Computed values

EAM (force field) gives Co3 Pd1 in No. 47 a V/N of 12 A^3/atom. CHGNet 0.3.0 (machine-learned potential) gives beta-quartz GeO₂ a V/N of 17 A^3/atom. When GeO2 (P42/mnm) is measured, the volume is 9.22 Å³/atom (diffraction). PET-OMAD-S (machine-learned potential) gives ordered Zr₀.₂₅Ti₀.₇₅Si in No. 25 a V/N of 15 A^3/atom. SevenNet-0 (machine-learned potential) predicts that Li2 Nb1 O6 Ta1 in No. 5 (biaxially strained by +1.5% in the (001) plane) has a V/N of 13 A^3/atom. MACE-MPA-0 (machine-learned potential) predicts that Mn5 Si3 in No. 193 has a V/N of 12 A^3/atom. Measurements on it find a volume of 12.38 Å³/atom (diffraction). PBE gives Hf1 Se4 Sn1 in No. 74 a V/N of 27 A^3/atom. PBE gives Ge1 Si1 Sn1 in No. 8 a V/N of 26 A^3/atom. r2SCAN predicts that Au1 Co1 Nb1 Y1 in No. 38 (-1.5% strain applied along the [001] axis) has a V/N of 19 A^3/atom. PET-MAD-S 1.6 (machine-learned potential) predicts that rock-salt TiN has a V/N of 10 A^3/atom. Experiment gives it a volume of 9.49 Å³/atom (diffraction). PBEsol predicts that Fe1 Pd1 in No. 221 (remark: not the ground state) has a V/N of 14 A^3/atom. r2SCAN+D3(BJ) gives Ga6 In2 Se5 Te3 in No. 156 a V/N of 28 A^3/atom. CHGNet 0.3.0 (machine-learned potential) gives Hf3Pd in P63/mmc (at 5 GPa) a V/N of 20 A^3/atom.